Simulation summary

fluorite-type LuH2, +3% [001]/[110] shear strain | PET-OMat-S (machine-learned potential) | lowest optical phonon at the zone centre (negative if imaginary) 948.5 cm⁻¹
TaAs (space group I4_1md, tetragonal), under 4 GPa pressure | HSEsol | theoretical band gap 0.00 eV
awaruite (Ni3Fe) | LDA | net magnetic moment 1.21 μB/atom; vs experiment: saturation moment per atom = 1.2 μB (Cu3Au type, ordered, approximate)
MnAlF5 (space group Immm, orthorhombic), +2.4% (100) biaxial strain, out-of-plane dimension fixed | PBEsol (remark: without LO-TO splitting) | highest zone-center phonon frequency 655 cm-1
In2Ga2Se3Te (space group Cm, monoclinic), +2% (100) biaxial strain, out-of-plane dimension fixed | SevenNet-0+D3(BJ) (machine-learned potential) | lowest optical phonon at the zone centre (negative if imaginary) 24.28 cm⁻¹
Au2AgIn2Sn (space group P-4m2), -0.75% biaxial strain in the (001) plane | r2SCAN | lowest optical phonon at the zone centre (negative if imaginary) 38.44 cm⁻¹
Mg3BN3 (space group P63/mmc), at 8 GPa | PBEsol | lowest optical phonon at the zone centre (negative if imaginary) 31.90 cm⁻¹
Zr3Ge3Ta2C2 (space group Fmmm, orthorhombic) | OFR2 | volume 16.5 Å³/atom
Be2Cd3S3Te2 (space group R3m, rhombohedral) | HSE06 | volume 24.3 Å³/atom
LiNb3O8 (space group Cm), at 8 GPa | PBEsol | static dielectric constant 23.6; vs experiment: LiNb3O8 (P21/c) at ambient pressure: static permittivity = 34
Ta3Tl (space group P4/mmm, tetragonal), under 3 GPa pressure | PBEsol (remark: without LO-TO splitting) | highest zone-center phonon frequency 187 cm-1
InGeSbS (space group P3m1) | PET-OMAD-S+D3(BJ) (machine-learned potential) | elastic constant C44 21.51 GPa | Poisson's ratio (Hill average) 0.269
β-Mg2V2O7, under biaxial strain of -3% in the (010) plane | PET-MAD-S 1.6 (machine-learned potential) | volume 11.7 Å³/atom; vs experiment: unstrained Mg2V2O7 (P-1): volume = 12.13 Å³/atom (diffraction)
LaCu2B2C (space group I4/mmm, tetragonal), keeping the LaIr2B2C lattice | PBEsol | resistivity times mean free path, ρλ (along c) 11.48 10⁻¹⁶ Ω m²
CsSnP (space group R3m, rhombohedral) | PBEsol | bulk modulus 29 GPa
HfSi3C4 (space group R3m) | PBEsol | formation energy -0.11 eV/atom
SnSi3 (space group R-3m, rhombohedral), under biaxial strain of +1.5% in the (0001) plane | HSE12s | theoretical band gap 0.71 eV
Ta5Nb3Au2 (space group Amm2) | LDA (remark: doubtful: it includes the strain energy of another functional's geometry) | energy of mixing from Ta4Au and Nb4Au in the Fmmm structure -4.497 meV/atom
NiAs-type TiAs, under 8 GPa pressure | vdW-DF3-opt1 | volume 16.4 Å³/atom
CuPSe (space group Pnma, orthorhombic), keeping the CuPS lattice | r2SCAN | density of states within about 0.4 eV of the Fermi level 0.170 states/eV per atom
La2CoNi5Cu4 (space group Cmmm, orthorhombic) | PBEsol | volume 14.1 Å³/atom
CaBePH (space group P3m1, trigonal) | PET-OMAD-S (machine-learned potential) | lowest optical phonon at the zone centre (negative if imaginary) 220.1 cm⁻¹
ZnGa2GeN4 (space group I-42m, tetragonal) | r2SCAN | theoretical smallest direct gap 2.093 eV; vs experiment: ZnGa2GeN4 (alloy, P63mc): band gap = 3.02 eV
HfTiRuPtSb2 (space group Cc, monoclinic), under uniaxial strain of +2.4% in the [010] direction, other dimensions fixed | DSH+SOC | theoretical smallest direct gap 1.379 eV